Computed values

monoclinic gallium oxide, (001)-plane biaxial strain: +3%
functional: PBE+D3(BJ)
average volume per atom: 11.4 Å^3/atom
lab value: unstrained Ga2O3 (C2/m): volume = 10.44 Å³/atom (273 K, diffraction)

LaYO3 (space group P3m1)
functional: DFT (PBE)
average volume per atom: 15.2 Å^3/atom

Na2Nb3S6 (space group R32), +1% uniaxial strain along [0001]
functional: DFT (PBEsol)
a-axis lattice constant: 5.780 angstrom
lattice parameter c: 43.61 angstrom
calculated density: 4.084 g/cc
mean nearest-neighbor separation: 2.534 angstrom
minimum first-shell distance around Nb: 2.464 angstrom
longest center-to-vertex distance in the Nb coordination polyhedron: 2.476 angstrom

Sn2ZnF6 (space group Immm)
functional: DFT (PBEsol)
calculated density: 5.183 g/cc
mean nearest-neighbor separation: 2.128 angstrom
a-axis lattice constant: 4.063 angstrom
b: 5.274 angstrom
lattice parameter c: 12.46 angstrom
average distance from the Sn site to its 8 nearest neighbors: 2.566 angstrom

rock-salt lanthanum arsenide (space group Fm-3m), under an applied pressure of 1 GPa
functional: DFT (PBEsol)
remark: without LO-TO splitting
top zone-centre optical mode: 134 1/cm

K2PO3F (space group Pnma), +1.2% uniaxial strain along [100]
functional: DFT (r2SCAN)
a-axis lattice constant: 7.637 angstrom
b: 5.917 angstrom
lattice parameter c: 10.03 angstrom
calculated density: 2.582 g/cc
mean nearest-neighbor separation: 1.861 angstrom
minimum first-shell distance around P: 1.504 angstrom
lab value: K2PO3F (Pnma): a = 7.543, b = 5.953, c = 10.16 Å (diffraction, on the paper's own axes)

In2NbSbO8 (space group Cm)
functional: DFT (PBEsol)
remark: without LO-TO splitting
top zone-centre optical mode: 885 1/cm

titanium molybdenum sulfide TiMoS4 (space group P-6m2), in the unit cell of ZrMoS4
functional: LDA (VWN)
remark: doubtful
DOS within ~0.2 eV of EF: 0.280 states/eV per atom

chromium vanadate (space group Cmmm)
functional: DFT (PBE)
magnetization M: 0.50 Bohr magnetons per atom

aluminum zirconium carbide Al4Zr2C5 (space group R-3m), (0001)-plane biaxial strain: +0.75%
functional: PET-MAD-S 1.6 (machine-learned potential)
average volume per atom: 12.2 Å^3/atom
lab value: unstrained Al4Zr2C5 (R3m): volume = 11.86 Å³/atom (diffraction)

half-Heusler CoZrAs
functional: WC
effective mass of electrons: 2.34 m_e

BiSb5Te9, sheet, +2% uniaxial strain in its plane, at right angles to a shortest lattice vector
functional: DFT (PBE)
effective mass of electrons: 0.10 m_e

Zn4GeSiO8 (space group I-4)
functional: DFT (PBE)
directional harmonic mean hole mass ⟨1/mh*⟩⁻¹: 2.802 m_e

monoclinic sodium hydroxide, (001)-plane biaxial strain: +2%
functional: GW (G0W0 from PBE)
theoretical band gap: 5.82 eV

zinc-blende CdS (space group F-43m)
functional: DFT (PBEsol)
arithmetic mean of the Voigt and Reuss shear moduli: 17.81 GPa
Young's modulus E in the Hill approximation: 48.79 GPa
elastic stiffness constant C11: 75.59 GPa
elastic stiffness constant C12: 56.00 GPa
elastic stiffness constant C44: 26.56 GPa
lab value: CdS (P63mc): Young's modulus = 42 GPa; CdS (hexagonal, P63mc): shear modulus = 15 GPa (293 K, polycrystal average from single-crystal data)

SrLi2GeS4 (space group I-42m), (001)-plane biaxial strain: +1.6%
functional: GW (G0W0 from PBE)
theoretical minimum direct energy gap: 3.675 eV
lab value: unstrained SrLi2GeS4 (I-42m): optical gap = 3.75 eV (at an unstated temperature, from the absorption edge)